Within DFT (r2SCAN), La4PdCu2Si3HCl in R3m is found to have a mean surface energy of the equilibrium shape of 0.62 J/m², a share of the equilibrium shape on its main form of face of 60 %, a flatness of the equilibrium shape of 3.43 and an elongation of the equilibrium shape of 1.
K2Sc6Te9 in P-62m was studied in r2SCAN+rVV10, where its shear modulus equals 20 GPa and its Young's modulus equals 50 GPa.
Within DFT (r2SCAN), bismuth sodium titanate in I4mm is found to have a formation energy of -2.6 eV per atom.
The (331) facet of Rh2TiSn in Fm-3m was studied in DFT (r2SCAN), where its surface energy equals 1.4 J/m².
Within r2SCAN0, BiMg16Si7O31F in Cm is found to have a theoretical band gap of 6.0 eV.
MnAs2O4 in P42/mbc was studied in r2SCAN+U, where its shear modulus equals 22 GPa and its Young's modulus equals 59 GPa.
Within the study of adsorption in BEEF-vdW (on RPBE's structures), the (0001) facet of YRh3 in R-3m (slab: large) is found to have a spread of the adsorption energy of H over BEEF-vdW's ensemble of 0.06 eV, a spread of the adsorption energy of CH3 over BEEF-vdW's ensemble of 0.12 eV and a spread of the adsorption energy of H less that of CH3 over BEEF-vdW's ensemble of 0.07 eV.
ordered GeSe0.75S0.25 in R-3m was studied in hybrid DFT (HSE06), where its theoretical band gap equals 0.3 eV. When GeSe0.75S0.25 (alloy, Pnma) is measured, the band gap is 1.27 eV (nanostructure, diffuse reflectance).
Within DFT (r2SCAN), the (112) facet of LuPa3N4 in P4/nmm is found to have a surface energy of 1.9 J/m².
Within DFT-PBEsol, Ta7MoN8 in P-6m2 is found to have a volume of 11 Å³ per atom.
Within r2SCAN+rVV10, aluminum antimonide in F-43m is found to have a formation energy of -0.2 eV per atom. As measured, it has a formation enthalpy of -12.44 kcal/mol (sphalerite, 298 K, extrapolated from 800 K with constant ΔCp, solid-electrolyte emf).
BaNd2Ir2H12Te in P21/m was studied in DFT (r2SCAN), where its density equals 6.93 g/cm³ and its energy above competing phases equals 8 meV/atom.
Fluorine at the oxygen position (F_O) in antimony(III) oxide in P21/c was studied in the study of a defect (r2SCAN+rVV10, against HSE06's band edges), where its defect's formation energy in mid-gap, under the growth that favours it equals 0.51 eV.
PdAsP in Pbcn was studied in DFT (r2SCAN), where its bulk modulus equals 106 GPa.
Ba4InO in Cmcm was studied in rev-vdW-DF2, where its volume equals 36 Å³ per atom.
Cs4CaH4S in I4/m was studied in r2SCAN+rVV10, where its density equals 3.60 g/cm³, its energy above competing phases equals 78 meV/atom and its cohesive energy equals 2.43 eV/atom.
Sc5Zr2Ta3Os10 in C2/m was studied in DFT (r2SCAN), where its net magnetic moment equals 0.0 μB per atom.
Within r2SCAN+rVV10, interstitial Cu in In4Se5S in I-4m2 is found to have a volume that one added Cu atom takes up of -9.7 Å³ and a change of the cell's net moment with one Cu atom added of 0.00 μB.
Within DFT (r2SCAN), hexagonal Nb5Ge3 is found to have a formation energy of -0.5 eV per atom.
Within rev-vdW-DF2, Sn2TeBr2 in R-3m is found to have a density of 5.21 g/cm³ and an energy above competing phases of 36 meV/atom.
Within DFT (r2SCAN), the (001) surface of LaYO3 in C2 is found to have a surface energy of 1.0 J/m².
Within DFT (r2SCAN), Si2O in R-3m is found to have a shear modulus of 56 GPa and a Young's modulus of 140 GPa.
PdPtGaAl in P21 was studied in DFT (r2SCAN), where its density equals 11.33 g/cm³, its energy above competing phases equals 17 meV/atom, its cohesive energy equals 4.92 eV/atom and its states at Fermi level equals 0.21 per eV per atom.
Within hybrid DFT (HSE06), strontium metatantalate in P-31m (remark: without LO-TO splitting) is found to have a highest zone-center phonon frequency of 781 cm⁻¹.
Within hybrid DFT (HSE06), β-yttrium pyrosilicate in C2/m is found to have a least vertical distance from the electrons' band to the next, near its edge, in HSE06, up to 5 eV of 0.97 eV.
SrAl4SnO2(BO3)4 in P-1 was studied in DFT (r2SCAN), where its theoretical band gap equals 4.6 eV.
Pd4Te in P-421c was studied in DFT (r2SCAN), where its volume equals 17 Å³ per atom.
Sr2Zr5N8 in Cm was studied in DFT (r2SCAN), where its formation energy equals -1.7 eV per atom.
The (111) facet of Sr4Ti3GeO12 in P4/mmm was studied in DFT (r2SCAN), where its surface energy equals 1.2 J/m².
Within DFT (r2SCAN), SiS4 in P-4c2 is found to have a formation energy of -0.3 eV per atom.
Ca2LaCd2Ge2O8(AsO4) in Ibca was studied in DFT (r2SCAN), where its shear modulus equals 46 GPa and its Young's modulus equals 123 GPa.
Within HSE06+D3, Pt2BP7F24 in R3m is found to have a volume of 17 Å³ per atom.